As measured, BaMnSb2 (I4/mmm) has an ordered moment of 3.95 μB (for Mn, at 4 K, by neutron diffraction, on a single crystal).
Task: estimate the GGA-PBE result for BaMnSb2 (space group I4/mmm) (+1.2% biaxial strain in the (001) plane) (remark: not the ground state).
Answer: D(E) averaged from about 0.2 eV below to about 0.2 eV above EF 0.753 states/eV per atom, spin polarization P close to the Fermi level -15.34 %, maximum atom-resolved spin moment 3.840 μB, strain energy per atom 1.629 meV per atom and mean in-plane normal stress in the tension-positive convention 0.631 GPa